Simulation summary

1. ordered W0.5Mo0.5SeTe (space group P-6m2, No. 187), biaxial ε∥ = -0.75%, (0001) plane: PBE+D3(BJ) frequency of the lowest Γ-point optical mode (negative values denote imaginary frequencies) 31.03 cm-1
2. rock-salt YSb (space group Fm-3m), on the lattice of YBi: DFT-r2SCAN bulk modulus K 52 GPa [lab value: YSb (Fm-3m): bulk modulus 58 GPa (synchrotron powder X-ray diffraction under pressure)]
3. WAs2 (space group I4/mmm, No. 139): MACE-MPA-0 (machine-learned potential) formation enthalpy 0.19 eV per atom
4. Ni2CoRuSi8 (space group P4mm, No. 99), biaxial ε∥ = -1%, (001) plane: DFT-PBE calculated band-gap energy 0.00 eV
5. 1T-SnSSe: r²SCAN+D3(BJ) volume per atom 24.5 Å³/atom
6. Sn2NiCu3Au2 (space group Pm, No. 6): DFT-PBE frequency of the lowest Γ-point optical mode (negative values denote imaginary frequencies) 37.27 cm-1
7. ordered Mg0.5Cd0.5Se0.25Te0.75 (space group Cm, No. 8), uniaxial strain ε = +1.6% along [001]: DFT-r2SCAN maximum first-shell bond length around selenium 2.713 Å, mean transverse strain ε_trans -0.527 %
8. InAlO3 (space group R32), R32 order with 75% unlike pairs: HSEsol calculated band-gap energy 3.86 eV
9. Al3V3N8 (space group Pm), +1% biaxial strain in the (100) plane: DFT-PBEsol length of lattice vector a 7.455 Å, cell parameter along the b axis 3.207 Å, c-axis lattice parameter 7.869 Å, crystal density 3.456 g/cm^3, average nearest-neighbor distance 1.806 Å, minimum first-shell distance around V 1.712 Å
10. ordered PbHf0.5Ti0.5O3 (space group P4/mmm, No. 123): mBJ hole conductivity effective mass (directional harmonic mean) 0.548 m_0
11. ordered HgS0.5Se0.5 (space group P63mc, No. 186): SevenNet-l3i5 (machine-learned potential) volume per atom 29.0 Å³/atom
12. dolomite-type BaB2TiO6 (space group R-3, No. 148), uniaxial strain ε = +2% along [0001]: DFT-PBEsol length of lattice vector a 5.008 Å, c-axis lattice parameter 16.63 Å, crystal density 4.177 g/cm^3, average nearest-neighbor distance 1.571 Å, minimum first-shell distance around O 1.377 Å, maximum first-shell bond length around oxygen 1.377 Å [lab value: unstrained BaB2TiO6 (R-3): a = 5.026, c = 16.397 Å (single crystal, single-crystal X-ray diffraction)]